{"formula": "B2 NiGa", "sg": "Pm-3m", "xc": "GAM", "formation enthalpy [eV/atom]": -0.67, "observed": "formation enthalpy = -89.7 kJ/mol, or -0.465 eV per atom (give or take 0.02, by high-temperature direct synthesis calorimetry)"}
{"formula": "zinc indium manganese sulfide (Zn2In3MnS8)", "sg": "No. 166", "xc": "PBEsol+DMFT", "largest lasting magnetic moment of any d shell in the paramagnetic regime [Bohr magnetons]": 3.988, "maximum equal-time d-shell moment [Bohr magnetons]": 4.109}
{"formula": "barium zinc bismuth hydride (BaZnBiH)", "sg": "No. 156", "xc": "PET-OMat-S (machine-learned potential)", "average volume per atom [A^3/atom]": 25.3}
{"formula": "calcium iridium iron phosphide (CaIrFeP2)", "sg": "No. 119", "xc": "PBEsol", "density [g/cm^3]": 7.875, "average nearest-neighbor distance ⟨dNN⟩ [angstrom]": 2.439, "unit-cell edge length a [angstrom]": 3.905, "lattice parameter c [angstrom]": 9.683, "average Ir-site bond length (4 nearest neighbors) [angstrom]": 2.294}